Calculated properties

When alpha-Mg is calculated with optB88-vdW, the volume is 22.8 Å^3/atom. Experimentally, it has a volume of 23.24 Å³/atom (diffraction).

When KV2O4(IO3)3 [Ima2, #46] is calculated with optB88-vdW, the volume is 14.9 Å^3/atom. When it is measured, the volume is 15.30 Å³/atom (293 K, diffraction).

When cubic BaF2 [Fm-3m, #225] is calculated with RPBE, the volume is 21.4 Å^3/atom. When it is measured, the volume is 19.86 Å³/atom (diffraction).

When IrGe [Pnma, #62] is calculated with HSE06, the volume is 15.4 Å^3/atom. As measured, it has a volume of 15.37 Å³/atom (diffraction).

We ran r2SCANh on Bi4GeTe7 [P-3m1] and found that its volume is 34.7 Å^3/atom.

We ran LDA on KInSe2 [C2/c, #15] and found that its volume is 29.8 Å^3/atom. When it is measured, the volume is 31.17 Å³/atom (diffraction).

When alpha-Na2IrO3 is calculated with LAK, the volume is 11.3 Å^3/atom.

We ran PBE0 on LiCa3OsO6 [R-3c, #167] and found that its volume is 12.1 Å^3/atom. When it is measured, the volume is 12.17 Å³/atom (290 K, diffraction).

When Ca12Al14O33 [I-4, #82] is calculated with HSE06+D3, the volume is 14.2 Å^3/atom.

We ran B3LYP on monticellite (CaMgSiO4) [Pnma] and found that its volume is 12.4 Å^3/atom. Measurements on it find a volume of 12.24 Å³/atom (diffraction).

When Tl2S [R3, #146] is calculated with r2SCAN, the volume is 30.6 Å^3/atom. In experiments on Tl2S (R3), the volume is 28.91 Å³/atom (diffraction).

When B2 HfCo [Pm-3m] is calculated with BEEF-vdW, the volume is 16.0 Å^3/atom. Experimentally, it has a volume of 15.84 Å³/atom (diffraction).

We ran SCAN on titanite-type CaSi2O5 [C2/c, #15] and found that its volume is 10.0 Å^3/atom. In the lab, CaSi2O5 (C2/c) shows a volume of 10.00 Å³/atom (diffraction).

We ran RPBE on L12 PdCu3 [Pm-3m] and found that its volume is 13.3 Å^3/atom. In the lab, it shows a volume of 12.56 Å³/atom (diffraction).

We ran r2SCAN0 on wurtzite ZnS [P63mc] and found that its volume is 19.6 Å^3/atom. In the lab, it shows a volume of 19.81 Å³/atom (diffraction).

We ran rVV10 on chalcopyrite CuAlS2 [I-42d] and found that its volume is 19.0 Å^3/atom. Experimentally, it has a volume of 18.57 Å³/atom (diffraction).